Computed values

formula, symmetry, case, theory, remark, result, experiment
chalcopyrite CuGaS2, I-42d, "Zr substituting for Cu, 1 in 8", HSE, -, calculated maximum gap around the Fermi energy 1.603 eV; calculated HOMO-LUMO gap 0.000 eV; largest local spin magnetic moment μ_spin 0.599 μ_B, "undoped CuGaS2 (chalcopyrite, I-42d): band gap 2.4 eV"
TaTcIrAl, F-43m, "(110) surface, 10.9 Å film", r²SCAN, -, E_vac − E_F 4.68 eV, -
SrCo2PAs, I4mm, "(100) surface, 5.7 Å film", r²SCAN, doubtful, E_vac − E_F 3.69 eV, -
Y8ZnAl2, "C2/m, #12", -, SevenNet-l3i5 (machine-learned potential), doubtful: it relaxed to a cell whose proportions differ from the given one's by over 8%, wavenumber of the lowest-lying optical phonon at the Brillouin zone centre (negative if imaginary) 25.98 cm⁻¹, -
K2H2MnOF5, P21/m, "N substituting for O, 1 in 4", r2SCAN+rVV10, not the ground state; doubtful: it includes the strain energy of another functional's geometry, ΔE_sub 4.35 eV, -
BaY2O4, Cmcm, "neutral O vacancy (next to 3 Y), 28-atom cell", GGA-PBEsol, doubtful, net μ_spin per cell 0.167 μ_B; largest local spin magnetic moment μ_spin 0.008 μ_B, -
SrSbAsO6, "P312, #149", -, r2SCAN+rVV10, -, effective mass of electrons 0.42 m_e, -
TaIr, "Pmma, #51", "Mg substitutional on Ir (site 1 of 2), substitution level 1/12", LDA, -, mean density of states in a window of roughly ±0.4 eV centred on E_F 0.786 states/eV per atom, -
CrAl7, Fm-3m, -, r²SCAN, -, lattice parameter a 7.926 Å, -
Tl2InTiCl6, R-3, -, GGA-PBEsol, -, B_0 15 GPa, -
HfMoSn3Se10, "Cm, #8", "2D form, 1L", vdW-DF-cx, doubtful: it includes the strain energy of another functional's geometry, formation energy from the elements -0.45 eV per atom, -
La4Ag2O, I4/mmm, "(001) surface, 15.1 Å film", WC, -, E_vac − E_F 1.63 eV, -